KCu4AsS4 [P21]; HSE06; theoretical band gap: 2.2 eV
SrBi₂O₆ [P3̄1m, no. 162]; an optimally tuned hybrid with spin-orbit coupling; theoretical band gap: 3.5 eV [measured: optical gap = 2.0 eV (diffuse reflectance)]
melilite-type Ca₂ZnGe₂O₇; HSE06; theoretical band gap: 4.9 eV
Y2Hf2N3 [C2/m]; r²SCAN; theoretical band gap: 0.0 eV
CaTeO4 [Pbcn]; r²SCAN; theoretical band gap: 3.2 eV
Cu₄Sn₇S₁₆ [R3m, no. 160]; HSE06; theoretical band gap: 1.0 eV [measured: Cu4Sn7S16 (rhombohedral, R-3m): band gap = 0.63 eV (powder, 300 K, UV-Vis diffuse reflectance)]
Nd₄CuTe₃ [Pm3̄m, no. 221]; HSE06 (remark: 4f levels left out); theoretical band gap: 0.0 eV
stannite Cu2CdSiTe4 [I-42m]; HSE06; theoretical band gap: 1.3 eV
titanium(III) fluoride (TiF₃) [C2/c, no. 15]; r²SCAN+U; theoretical band gap: 1.5 eV
cubic boron monoarsenide [F4̄3m, no. 216]; DD-RSH-CAM with spin-orbit coupling; theoretical band gap: 1.7 eV [measured: band gap = 1.82 eV (zincblende)]
LiCuO [I4/mmm, no. 139]; an optimally tuned hybrid with spin-orbit coupling; theoretical band gap: 2.7 eV
Zr₂Pt [I4/mcm, no. 140]; r²SCAN; theoretical band gap: 0.0 eV
GeSi₂O₆ [C2, no. 5]; DD-r²SCANH with spin-orbit coupling; theoretical band gap: 9.3 eV
Pd72Si23As [P1]; r²SCAN; theoretical band gap: 0.0 eV
La₂O₂(O₂) [C2/m, no. 12]; HSE06; theoretical band gap: 5.2 eV
RbYSe2 [P63/mmc]; HSE06; theoretical band gap: 2.9 eV